Computed values

| crystal | space group | case | theory | remark | highest zone-center phonon [cm⁻¹] | experiment |
|---|---|---|---|---|---|---|
| tetragonal Li4UO5 | I4/m | +1.5% equibiaxial strain in (001) | PBEsol | without LO-TO splitting | 695 | - |
| Co4RhVS8 | R3m | - | PET-OMat-S (machine-learned potential) | without LO-TO splitting | 511 | - |
| rhombohedral BaCaZn2 | R3m | - | PBEsol | without LO-TO splitting | 177 | - |
| hexagonal Hf4SnC2As | P-6m2 | - | MACE-MPA-0 (machine-learned potential) | without LO-TO splitting | 423 | - |
| cubic PuSe | Pm-3m | - | SevenNet-l3i5 (machine-learned potential) | without LO-TO splitting | 102 | - |
| trigonal Te | P3221 | - | r2SCAN | without LO-TO splitting | 143 | highest zone-centre phonon = 144 cm⁻¹ (crystalline tellurium (helical chains), Raman spectroscopy) |
| cubic Pd2Si | Fm-3m | - | r2SCAN | without LO-TO splitting | 317 | - |
| Ag8Co | I4/mmm | - | r2SCAN | not the ground state; without LO-TO splitting | 160 | - |
| monoclinic C10H2I2O2S2 | P21/c | at p = 1.5 GPa | rVV10 | without LO-TO splitting | 3127 | - |
| trigonal ScHf3C2S2 | P3m1 | - | MACE-MPA-0 (machine-learned potential) | without LO-TO splitting | 468 | - |
| tetragonal CoAuCu2In8 | I4/mmm | - | HSE06 | without LO-TO splitting | 201 | - |
| orthorhombic C5H10CdN4O4S2 | P212121 | at p = 2 GPa | CHGNet 0.3.0+D3(BJ) (machine-learned potential) | without LO-TO splitting | 3305 | - |
| tetragonal MgTl2CdF6 | P4/mmm | - | GAM | without LO-TO splitting | 487 | - |
| tetragonal FeNiAg2 | P4mm | - | PBEsol | without LO-TO splitting | 232 | - |
| trigonal Cr4Zn2CAs | P-3m1 | - | PET-OMat-S (machine-learned potential) | without LO-TO splitting | 684 | - |
| orthorhombic WCoNi2Si5 | Imm2 | - | PET-OMat-S (machine-learned potential) | without LO-TO splitting | 377 | - |
| cubic Mn8N | Fm-3m | - | MACE-MPA-0 (machine-learned potential) | without LO-TO splitting | 545 | - |
| rock-salt ZrC | Fm-3m | - | optB88-vdW | without LO-TO splitting | 421 | zone-centre TO phonon = 13 THz (zone-centre optical mode, TO and LO not distinguished) |
| orthorhombic HfTi2C | Cmmm | - | PET-OMat-S (machine-learned potential) | without LO-TO splitting | 623 | - |
| orthorhombic Mn2Hg5Ga | Pbam | - | PET-OMat-S (machine-learned potential) | not the ground state; without LO-TO splitting | 238 | - |
| HgCdSTe | R3m | -2% biaxial strain in the (0001) plane | PET-OMat-S (machine-learned potential) | without LO-TO splitting | 245 | - |
| Ti4CuAl | P4/mmm | - | EAM (force field) | without LO-TO splitting | 284 | - |
| monoclinic Ca2LaPO6 | P21/c | - | MACE-MPA-0 (machine-learned potential) | without LO-TO splitting | 700 | - |
| trigonal AuAgCl6 | P312 | - | SevenNet-0 (machine-learned potential) | without LO-TO splitting | 233 | - |